orthorhombic praseodymium lanthanum nickel germanide (PrLaNi$_2$Ge$_4$) in #71 was studied in DFT (PBE), where its a-axis length equals 4.314 Å, its unit-cell parameter b equals 8.714 Å and its unit cell dimension c equals 16.41 Å.
Within DFT (PBE), MnP-type RhGe ([001], [010] shear strain component = +3.6%) is found to have an average nearest-neighbour interatomic distance of 2.493 Å, a smallest first-neighbour distance of germanium of 2.493 Å and a distance from germanium to the furthest atom in its first coordination sphere of 2.953 Å.
As measured, unstrained Au (P63/mmc) has a volume of 17.77 Å³/atom (diffraction). Within optB88-vdW, hcp Au in P63/mmc (+1% biaxial strain in the (11-20) plane) is found to have a V/N of 19 Å^3/atom.
Within LDA (VWN), L12 Ni$_3$Fe in #221 (remark: doubtful) is found to have a mean magnitude of the group velocity on the Fermi surface of 3.056 10⁵ m/s.
Cd3ZnSe3Te in P3m1 was studied in Stillinger-Weber (force field), where its V/N equals 28 Å^3/atom.
Within rSCAN, rhombohedral cobalt vanadium ruthenium oxide (CoV$_2$RuO$_6$) in #146 (-1% (0001) biaxial strain) (remark: doubtful) is found to have a total magnetic moment per atom of 0.5 Bohr magnetons per atom.
Within LAK, NaCl-type VO (lattice fixed to that of VN) is found to have a total magnetic moment per atom of 1.4 Bohr magnetons per atom.
Within PBE+D3(BJ), SnReS4 in P-6m2 (-1.5% uniaxial strain along [1-100]) is found to have a V/N of 20 Å^3/atom.
Experimentally, CdS (sphalerite, F-43m) has a band gap of 2.42 eV (298 K). Within HSE06@PBE, hexagonal cadmium sulfide (CdS) in #186 is found to have a computed E$_g$ (direct) of 1.982 eV.
tetragonal copper zinc tin sulfide (Cu$_2$ZnSnS$_4$) in #82 (-0.8% (001) biaxial strain) was studied in DFT (PBEsol), where its E$_{strain}$ equals 0.752 meV/atom and its avg. in-plane stress (+ = tension) equals -0.693 GPa.
Within PET-OMAD-S (machine-learned potential), Sc3AlN4 in Pm-3m is found to have a G$_{VRH}$ of 167.2 GPa, a VRH Young's modulus of 398.2 GPa, an elastic stiffness c11 of 418.6 GPa, an elastic stiffness c12 of 112.2 GPa, an elastic stiffness c44 of 177.3 GPa and a Voigt-Reuss-Hill Poisson ratio ν$_{VRH}$ of 0.190.
gamma-InSe in #160 (uniaxially strained by +2% along [11$\bar{2}$0]) was studied in PBE+D3, where its V/N equals 30 Å^3/atom.
monoclinic indium aluminum nitride (InAl$_2$N$_3$) in #8 was studied in DFT (PBE), where its mean distance between the aluminum site and the 4 closest atoms equals 1.936 Å.
Within DFT (PBE), cubic BaCaHfTiO$_6$ in #216 is found to have a crystallographic density D$_x$ of 6.215 g/cm^3, an average nearest-neighbour interatomic distance of 2.167 Å, an a-axis length of 8.113 Å and a mean distance between the calcium site and the 12 closest atoms of 2.869 Å.
trigonal sodium lithium tin oxide (NaLiSn$_4$O$_6$) in #164 was studied in hybrid DFT (HSE06), where its computed VBM–CBM gap equals 0.0 eV.
Within DFT (PBEsol), a 2D form of GeSe (biaxially strained in plane by +1%) is found to have a computed E$_g$ (direct) of 0.952 eV.